Computed values

According to r2SCAN+rVV10, K2CdSn [Cmcm, No. 63] has a volume per atom of 36.8 Å^3/atom.
According to DFT-r2SCAN, MgAuAs [P4/nmm, No. 129] has a volume per atom of 19.2 Å^3/atom.
According to DFT-r2SCAN, CaZnSb [P63/mmc, No. 194] has a volume per atom of 24.7 Å^3/atom.
According to DFT-r2SCAN, LaSnH [P4/nmm, No. 129] has a volume per atom of 24.2 Å^3/atom.
According to r2SCAN+rVV10, CaGeI4 [P21/m, No. 11] has a volume per atom of 37.8 Å^3/atom.
According to DFT-r2SCAN, Ba2PdCd [Amm2, No. 38] has a volume per atom of 36.1 Å^3/atom.
According to DFT-r2SCAN, Ba2HgP2 [Ibam, No. 72] has a volume per atom of 31.2 Å^3/atom.
At the DFT-HSE06 level, LiLaO(OH)2 [P21/m, No. 11] shows a volume per atom of 15.1 Å^3/atom.
At the r2SCAN+rVV10 level, La2Ru2I [P63/mmc, No. 194] shows a volume per atom of 28.6 Å^3/atom.
At the r2SCAN+rVV10 level, tetragonal PbO shows a volume per atom of 19.8 Å^3/atom. Measurements on PbO (P4/nmm) find a volume of 19.83 Å³/atom (295 K, diffraction).
According to r2SCAN+rVV10, LuCuTe2 [P2/m, No. 10] has a volume per atom of 26.6 Å^3/atom.
At the DFT-r2SCAN level, Ru3SnC [Pm-3m] shows a volume per atom of 13.5 Å^3/atom.
At the DFT-r2SCAN level, YMnH8 [I-4m2, No. 119] shows a volume per atom of 6.8 Å^3/atom.
According to DFT-PBEsol, stibiocolumbite (NbSbO4) has a volume per atom of 13.4 Å^3/atom. Experiment gives it a volume of 13.47 Å³/atom (diffraction).
At the r2SCAN+rVV10 level, SiB2O5 [C2, No. 5] shows a volume per atom of 13.7 Å^3/atom.
According to r2SCAN+rVV10, Ag2TeBr6 [C2/m, No. 12] has a volume per atom of 29.3 Å^3/atom.
According to DFT-r2SCAN, Rb2Na3Mg2Sb6 [P4mm, No. 99] has a volume per atom of 30.7 Å^3/atom.
According to DFT-r2SCAN, Zr5CuSb3 [P63/mcm, No. 193] has a volume per atom of 20.8 Å^3/atom.
According to r2SCAN+rVV10, Ra3SnS4 [Cmc21] has a volume per atom of 32.3 Å^3/atom.
According to DFT-r2SCAN, Ag2PdCl4 [P4/mmm, No. 123] has a volume per atom of 22.6 Å^3/atom. Measurements on Ag2PdCl4 (Cmce) find a volume of 23.43 Å³/atom (diffraction).
At the DFT-PBE level, Ta2BS2 [P-3m1, No. 164] shows a volume per atom of 18.4 Å^3/atom.
At the r2SCAN+rVV10 level, RbOCN [Cm] shows a volume per atom of 17.9 Å^3/atom.
According to DFT-r2SCAN, LaBiSe3 [Pnma, No. 62] has a volume per atom of 28.7 Å^3/atom.
According to DFT-r2SCAN, L12 PdCu3 [Pm-3m, No. 221] has a volume per atom of 12.4 Å^3/atom. In experiments on it, the volume is 12.56 Å³/atom (diffraction).
At the DFT-r2SCAN level, BaGeH [Cmcm, No. 63] shows a volume per atom of 24.4 Å^3/atom.
At the DFT-r2SCAN level, ScTa4C5 [I4/m] shows a volume per atom of 11.2 Å^3/atom.
At the r2SCAN+rVV10 level, LuS3 [Cmcm, No. 63] shows a volume per atom of 18.7 Å^3/atom.
At the vdW-DF-cx level, CsInBr2 [P4/mmm, No. 123] shows a volume per atom of 34.0 Å^3/atom.
At the DFT-r2SCAN level, NaAgI2 [P3m1] shows a volume per atom of 35.2 Å^3/atom.
At the DFT-r2SCAN level, BeF6 [I4/mmm] shows a volume per atom of 14.3 Å^3/atom.
According to DFT-r2SCAN, ScMgSn2 [P4/mmm, No. 123] has a volume per atom of 22.7 Å^3/atom.
At the DFT-r2SCAN level, Sr2Ca2Pd [P4/mmm] shows a volume per atom of 40.4 Å^3/atom.